## Sn4Si4C5Ge3 in Pm, neutral Si vacancy (site 2 of 4), 32-atom cell
DFT-r2SCAN results
mean outward shift of the defect site's first shell of neighbours: 0.084 Å
largest shift of a host atom: 2.130 Å

## cubic magnesium zinc aluminum oxide MgZnAl4O8 in F-43m, #216, point defect N_O (next to 3 Al and 1 Mg), 3.12% N-doped
DFT-PBE results
net spin moment of the cell: 1 μB
largest spin moment on one atom: 0.580 μB

## 2H-SiC in P63mc, neutral Si vacancy, 36-atom cell, Si-rich
DFT-r2SCAN results
remark: doubtful: it includes the strain energy of another functional's geometry
formation energy: 8.03 eV

## (11-20) trigonal cadmium zinc sulfide CdZnS2 surface in P3m1, #156, 5.9 Å thick film
DFT-PBEsol results
surface energy: 0.42 J/m²

## 4H-ZnS in P63mc, (10-10) surface, 16.7 Å film
PBEsol+U results
remark: doubtful: it includes the strain energy of another functional's geometry
surface energy: 0.64 J/m²

## orthorhombic S3TeW2 in Pmc21, #26, sheet, 1 monolayer
HSE03 results
remark: doubtful
electron affinity: 3.19 eV

## K2ClI in R-3m, (11-20) surface, 9.1 Å film
PET-MAD-S 1.6 (machine-learned potential) results
surface energy: 0.23 J/m²

## trigonal calcium aluminum silicide CaAl2Si2 in P-3m1, #164, neutral point defect Al_Ca, 30-atom supercell at +1% equibiaxial strain parallel to (0001), pure elements as reservoirs
DFT-PBEsol results
remark: doubtful: it includes the strain energy of another functional's geometry
formation energy: 2.94 eV

## β-GaS in P63/mmc, #194, sheet, N = 2 layers
vdW-DF2 results
cleavage energy: 0.25 J/m²

## trigonal tin oxide SnO2 in P3121, #152
DFT-PBE results
volume: 18.3 Å³ per atom
lab value: SnO2 (P42/mnm): volume = 11.92 Å³/atom (diffraction)

## monoclinic C4GeSi5 in Cm, #8, neutral point defect V_C (site 2 of 2), 30-atom supercell
DFT-r2SCAN results
density of states within about 0.4 eV of the Fermi level: 0.098 states/eV per atom

## rhombohedral bismuth sulfide Bi2S3 in R-3m, #166, sheet, N = 2 layers
rev-vdW-DF2 results
cleavage energy: 0.30 J/m²

## BC8 Ge
DFT-PBE results
density of states within about 0.4 eV of the Fermi level: 0.207 states/eV per atom

## (010) orthorhombic iron nickel boride FeNiB surface in Ima2, #46, 10.0 Å thick film
DFT (LDA) results
net magnetic moment: 0.73 μB per atom

## triclinic GeSe8SiSn2 in P-1, #2
DFT-PBEsol results
density: 5.501 g/cm³
mean distance to the nearest neighbour: 2.521 Å
lattice constant a: 6.421 Å
lattice constant b: 6.482 Å
lattice constant c: 7.076 Å
mean distance from Ge to its 6 nearest neighbours: 2.811 Å

## hexagonal Fe2O9Se3 in P63/m, #176
DFT-r2SCAN results
remark: not the ground state
lattice constant a: 7.902 Å
lattice constant c: 7.345 Å
lab value: a = 7.872, c = 7.326 Å (293 K, diffraction)

## (100) orthorhombic GeSi5 surface in Imm2, #44, hydrogen-terminated film, 7.8 Å thick
DFT-PBE results
ionization potential: 4.73 eV

## tetragonal Pb5S4Te in I4/m, #87
HSE06@PBE results
calculated band gap: 0.55 eV

## (100) monoclinic Ge3Si surface in C2/m, #12, hydrogen-terminated film, 19.5 Å thick
DFT-PBEsol results
electron affinity: 3.85 eV

## beta-Ge3N4 in P63/m, (0001) surface, 4.7 Å film
DFT-PBE results
mean distance to the nearest neighbour: 1.815 Å
distance between the film's outermost nuclei: 3.851 Å
shortest distance between two atoms: 1.762 Å

## As2Se3, neutral point defect Se_As (6-fold site) in a sheet, 30-atom supercell
DFT-PBE results
height between the outermost atoms: 5.744 Å
mean outward shift of the defect site's first shell of neighbours: 0.018 Å
largest shift of a host atom: 0.095 Å

## (110) zinc-blende AsGa surface in F-43m, #216, 14.3 Å thick film
DFT-PBEsol results
remark: doubtful: it includes the strain energy of another functional's geometry
surface energy: 0.74 J/m²
lab value: surface energy = 0.86 J/m² (zinc-blende, (110) face)

## rhombohedral hafnium tantalum silicide HfTaSi2 in R-3m, #166
MACE-MPA-0 (machine-learned potential) results
shear modulus (Hill average): 67.64 GPa
Young's modulus (Hill average): 171.6 GPa
elastic constant C11: 206.1 GPa
elastic constant C12: 56.89 GPa
elastic constant C13: 100.4 GPa
elastic constant C33: 183.9 GPa

## Ta2O5 in Cmmm, (010) surface, 13.1 Å film
DFT-PBE results
surface energy: 0.61 J/m²